We ran TASK on CaAl2B2O7 (space group R32) (remark: doubtful) and found that its direction-averaged hole mass m_h (harmonic mean) is 4.925 m_e. When BaLaPd2P2 (space group P-3m1) is calculated with HSE, the atomic volume is 23 Å3/atom. When TaS2 (space group R-3m) (-0.8% equibiaxial strain in (0001)) is calculated with DFT-LDA (remark: without LO-TO splitting), the highest optical phonon frequency at Γ is 385 cm-1. Experiment gives unstrained TaS2 (2H, P63/mmc) a highest zone-centre phonon of 400 cm⁻¹ (Raman spectroscopy). We ran PET-MAD-S 1.6 (machine-learned potential) on Sc2HfRu3Si3 (space group Amm2) and found that its lowest zone-centre optic mode frequency (negative when imaginary) is 117.1 cm-1. When MnAu5 (space group P-62m) (+6.75% shear strain between [0001] and [1-100]) is calculated with PBEsol+SOC, the magnetization M is 0.7 μB/atom. We ran PET-OMAD-S (machine-learned potential) on Sn8Si7C (space group R3m) and found that its incompressibility is 61 GPa. When Mn2GaGe (space group I4mm) is calculated with HSE, the N(E) within ~0.2 eV of E_F is 0.404 states/eV per atom, the spin polarization near E_F is -35.92 % and the largest local magnetic moment (spin contribution) is 4.176 Bohr magnetons. We ran r²SCAN on Ag2CdSe4 (space group I4_1/a) (at 6 GPa) and found that its atomic volume is 21 Å3/atom. We ran HSE on AgInGa4S4Se4 (space group P-42m) and found that its calculated direct gap E_g,dir is 1.673 eV. When MgCdZn2Te4 (space group P-42m) is calculated with GGA-PBEsol, the incompressibility is 44 GPa. We ran HSE12 on Hf2TiTe6 (space group C2/m) and found that its calculated E_gap is 0.0 eV. We ran GGA-PBEsol on InAu2AsS4 (space group P1) (at 6 GPa) (remark: doubtful) and found that its average high-frequency dielectric constant is 16.23 and its directionally averaged long-wavelength refractive index is 4.028. When Tl2ZnF4 (space group I4/mmm) (on the lattice of K2ZnF4) is calculated with TASK, the calculated direct gap E_g,dir is 5.236 eV. We ran HSE on Y2ZrInO (space group P4/mmm) (remark: doubtful: it includes the strain energy of another functional's geometry) and found that its ΔE_f is -1.4 eV/atom. When Ti2GaS (space group R3m) is calculated with r²SCAN, the calculated E_gap is 0.0 eV. When Sn2S3Te (space group C2/m) is calculated with r2SCAN+D3(BJ), the ΔE_f is -0.5 eV/atom. We ran HSE on ScGaN2 (space group P2/m) (+2.4% biaxial strain in the (100) plane, other dimensions held) and found that its calculated E_gap is 2.4 eV. We ran BLYP on MoW2Ru3Ni6 (space group C2/m) (remark: doubtful: it includes the strain energy of another functional's geometry) and found that its alloy formation enthalpy from the P4/mmm parent compounds WRuNi2 and MoRuNi2 is -0.783 meV atom⁻¹. When ordered Sn0.75Si0.25O2 (space group Immm) is calculated with rigid-ion Morse (force field), the lowest zone-centre optic mode frequency (negative when imaginary) is 129.4 cm-1. We ran r2SCAN+D3(BJ)-ATM on In4NAs3 (space group Pmm2) and found that its ΔE_f is -0.2 eV/atom. We ran r²SCAN on In2Al3AsP4 (space group R3m) and found that its lowest zone-centre optic mode frequency (negative when imaginary) is 44.72 cm-1. When ordered In0.8Al0.2N (space group Imm2) is calculated with GGA-PBEsol, the atomic volume is 14 Å3/atom. We ran v2-sregTM on MgZn3S2Te2 (space group R3m) and found that its direction-averaged hole mass m_h (harmonic mean) is 0.342 m_e. We ran revTPSS on TiCrRu4Ir2 (space group Cmmm) and found that its N(E) within ~0.4 eV of E_F is 0.986 states/eV per atom.